Calculated properties

- tetragonal NaNbO3 (sodium niobate) (No. 80): DFT (r2SCAN) shear modulus G 21 GPa, tensile modulus 55 GPa
- orthorhombic FeTeSe (No. 31): DFT (r2SCAN) net magnetic moment μ 0.0 μB/atom
- rhombohedral Al3CoV4Ti2 (No. 166): DFT-PBEsol incompressibility 160 GPa
- orthorhombic Pd6Ni2Te (No. 65): DFT-PBEsol (remark: the magnetic order is undecided) maximum local magnetic moment 0.84 μB, μ_0M_s 0.19 T, spin polarization ratio at the Fermi energy (absolute value) 68 %, min(E_non-FM) − E_FM 0.0 meV per magnetic atom
- Mg4V3O7 (C2/m): r2SCAN+U density 4.47 g/cm3, decomposition energy (negative if stable) 0 meV per atom
- tetragonal MnPb2Si2O7Br (No. 100): hybrid DFT (HSE06) E (HSE06) 112 GPa, shear modulus G 44.5 GPa, bulk modulus K at the HSE06 level 75 GPa, polycrystalline Poisson's ratio 0.252
- orthorhombic Ca3CSe (No. 62): DFT (r2SCAN) net magnetic moment μ 0.0 μB/atom
- cubic InMnF3 (No. 221): r2SCAN+U volume per atom 15 Å³/atom
- tetragonal Cu2Ru5Hf (No. 139): DFT (r2SCAN) ΔE_f 0.1 eV per atom
- tetragonal AlIr4Fe2Mg(110) surface (No. 99): DFT (r2SCAN) work function 4.8 eV
- tetragonal PtRh3Mn4 (No. 139): DFT (r2SCAN) (remark: the magnetic order is undecided) maximum local magnetic moment 3.81 μB, μ_0M_s 0.00 T, spin polarization ratio at the Fermi energy (absolute value) 0.00 %, min(E_non-FM) − E_FM -1 meV per magnetic atom
- orthorhombic GaScTe2Se (No. 62): r2SCAN+rVV10 ΔE_f -1.1 eV per atom
- tetragonal FeO (iron(II) oxide) (No. 131): r2SCANh maximum local magnetic moment 3.39 μB, μ_0M_s 0.00 T, min(E_non-FM) − E_FM -94 meV per magnetic atom; vs observed: FeO (Fm-3m): ordered moment = 4.03 μB (for Fe, for the composition Fe₀.₉₉O, at 8 K, by neutron diffraction, on a powder)
- monoclinic Hf3O5 (No. 14): DFT (r2SCAN) volume per atom 12 Å³/atom
- monoclinic Zr3CoS6 (No. 8): DFT (r2SCAN) volume per atom 21 Å³/atom
- tetragonal CrTaC (No. 129): DFT (r2SCAN) maximum local magnetic moment 2.89 μB, μ_0M_s 0.00 T, spin polarization ratio at the Fermi energy (absolute value) 0.00 %